| Compound | Space group | expt. | Functional | Volume [Å³ per atom] |
|---|---|---|---|---|
| KCuHgHfO4 | P2/m | - | HSE06 | 16.8 |
| ScTa40Sb8Se8 | C2, #5 | - | r2SCAN | 20.7 |
| ordered Mg0.25Hg0.75S | I-42m, #121 | - | r2SCAN | 25.1 |
| BeWO4 | Pm-3n, #223 | - | HSE06 | 23.3 |
| Ba3PdHf2O9 | P-3m1, #164 | - | r²SCANh | 13.8 |
| Li6Ca3MgP2N8 | P1, #1 | - | r2SCAN | 11.1 |
| RbNdO2 | R-3m, #166 | volume = 18.70 Å³/atom (diffraction) | r2SCAN | 18.9 |
| CsSn2CN3H6Br6 | R3, #146 | - | r²SCAN+rVV10 | 22.2 |
| CdB2O4 | Pccn, #56 | - | HSE06 | 10.4 |
| MgIn8 | Immm, #71 | - | r²SCAN+rVV10 | 24.9 |
| TiV2O4 | Cmmm, #65 | - | r2SCAN | 10.7 |
| Sr4Sb6O19 | I41/amd, #141 | - | r2SCAN | 14.6 |